Ag4HgGe2S7 (Cc, no. 9), Ca substituting for Ag (Ca_Ag) (site 4 of 4), 1 out of 8 by r2SCAN → substitution energy E_sub -2.84 eV
TiMnFeAl (F-43m, no. 216) by PBEsol → D(E) averaged from about 0.4 eV below to about 0.4 eV above EF 0.849 states/eV per atom, spin polarization around the Fermi energy -75.71 %, maximum site-projected spin moment 1.570 μ_B
Ti2NbMo3 (Amm2, no. 38), (010) surface, 6.5 Å thick layer by HSE06 → electron work function 4.50 eV
ordered Sn0.4375Ge0.5625 (P3m1, no. 156), neutral vacancy on the Sn sublattice (V_Sn) (site 7 of 7), 48-atom supercell, Ge-rich conditions by LDA (remark: doubtful: it includes the strain energy of another functional's geometry) → defect formation enthalpy ΔHf 2.47 eV
CoNi5 (Cmmm, no. 65), (100) surface, 10.4 Å thick layer by HSEsol (remark: doubtful: the run may have ended in a false, metastable or unconverged electronic or spin state) → D(E) averaged from about 0.2 eV below to about 0.2 eV above EF 0.252 states/eV per atom, spin polarization around the Fermi energy 13.70 %, maximum site-projected spin moment 2.321 μ_B
RuRh4Pt4 (I4/mmm, no. 139), (100) surface, 16.3 Å thick layer by r2SCAN → electron work function 4.80 eV
BaPtAuBiSb (P21/m) by rSCAN → D(E) averaged from about 0.4 eV below to about 0.4 eV above EF 0.336 states/eV per atom
Ca2BiSb (R3m, no. 160) by PET-OMat-S (machine-learned potential) (remark: without LO-TO splitting) → highest Γ-point phonon frequency 200 1/cm
MgCu2SiSSe3 (Cm, no. 8), Te substituting for S (Te_S), 1 out of 4 by HSE06 → calculated largest energy gap near the Fermi level 1.928 eV, calculated energy separation between the highest filled and lowest empty states 1.928 eV
α-NiMoO4, Be substituting for Ni (Be_Ni) (site 1 of 2), 1 out of 4 by r2SCAN → total magnetization of the cell 6 μ_B, maximum site-projected spin moment 1.667 μ_B
HfTaNiSi2 (C2/m) by HSE06 → D(E) averaged from about 0.2 eV below to about 0.2 eV above EF 0.325 states/eV per atom
BaAuCu (P-6m2) by HISS (remark: doubtful) → D(E) averaged from about 0.4 eV below to about 0.4 eV above EF 0.325 states/eV per atom
Sc2SbBi (Pbcm, no. 57) by HSE06 → calculated E_gap 0.00 eV
Cd2Hg2Se3Te (P3m1), Sb substituting for Se (next to 1 Cd and 3 Hg), 1 in 12 by vdW-DF3-opt1 → substitution energy E_sub 1.27 eV
Nb2W2Mo (Fmm2), (010) surface, 9.0 Å film by rev-vdW-DF2 → calculated E_gap 0.00 eV
MgPt5Al2 (I4/mmm, no. 139), (100) surface, 6.0 Å thick layer by HSE12 → electron work function 4.86 eV
WTiIr2O8 (Cmm2), neutral O vacancy (site 2 of 4), 24-atom cell by r2SCAN → D(E) averaged from about 0.4 eV below to about 0.4 eV above EF 0.102 states/eV per atom
cubic BaZrO3, Zn substituting for Zr (Zn_Zr), 1 out of 8 by WC (remark: doubtful: the moment doesn't fit the electron count, so bands are partly filled on this k-mesh) → total magnetization of the cell 1.369 μ_B, maximum site-projected spin moment 0.153 μ_B
PtAu2Zn (P4mm, no. 99), Al substituting for Zn (Al_Zn), doped with 25% aluminum by HSE06 → D(E) averaged from about 0.4 eV below to about 0.4 eV above EF 0.233 states/eV per atom
LaRh6Si4 (P-6m2, no. 187), Ga substituting for Si (Ga_Si) (8-fold site), 1 out of 12 by r2SCAN → unit-cell parameter a 7.016 Å, lattice parameter c 3.819 Å, doped-site bond distance d_avg, averaged over the 8 nearest neighbours 2.586 Å, volume change per atom 0.551 %
Co5Ni3Si4 (Pm, no. 6), Sb substituting for Si (Sb_Si) (site 4 of 4), 1 out of 8 by HSE06 → D(E) averaged from about 0.4 eV below to about 0.4 eV above EF 0.352 states/eV per atom
BaB6 (Pm-3m, no. 221), Ca substituting for Ba (Ca_Ba), 1 out of 8 by r2SCAN → calculated energy separation between the highest filled and lowest empty states 0.000 eV
Ba2YO3F (P4/nmm, no. 129), (100) surface, 6.5 Å thick layer by BLYP (remark: doubtful) → calculated E_gap 2.67 eV
Ag3CuAl2 (P4mm, no. 99), (110) surface, 10.7 Å thick layer by GAM → D(E) averaged from about 0.2 eV below to about 0.2 eV above EF 0.310 states/eV per atom
ZrSe2 (P6_3mc, no. 186), isolated sheet, number of layers: 2 by r2SCAN+rVV10 → energy of cleavage 0.29 J/m²
Ba2CuZn3Sn4 (P-4m2, no. 115), neutral He interstitial (He_i), 30-atom simulation cell, with respect to the elemental phases by PBEsol → defect formation enthalpy ΔHf 1.27 eV
ordered MoP1.5As0.5 (Cm, no. 8) by HSE06 → D(E) averaged from about 0.4 eV below to about 0.4 eV above EF 0.124 states/eV per atom
K3TiNb2O9 (P-3m1, no. 164), neutral vacancy on the O sublattice (V_O) (next to 1 Nb and 1 Ti), supercell of 30 atoms by r2SCAN → mean outward relaxation of the nearest neighbours around the defect 0.303 Å, maximum host-atom displacement 0.314 Å
Sr2Pd4InGa (C2/c, no. 15) by LDA → D(E) averaged from about 0.4 eV below to about 0.4 eV above EF 0.369 states/eV per atom
TiTa5Al2C4 (P3m1, no. 156) by HSE06 → D(E) averaged from about 0.4 eV below to about 0.4 eV above EF 0.213 states/eV per atom
Fe3GeTe2 (P6_3/mmc, no. 194) by HSE06+D3(BJ) → maximum site-projected spin moment 3.139 μ_B; vs measured: ordered moment 1.625 μB (for Fe, saturation moment per Fe at 0 K)
MnNi2, (001) film, about 11 Å thick ({100} on the underlying cubic axes), with Co for the outermost Mn by PBEsol → spin polarization around the Fermi energy -57.09 %, maximum site-projected spin moment 3.248 μ_B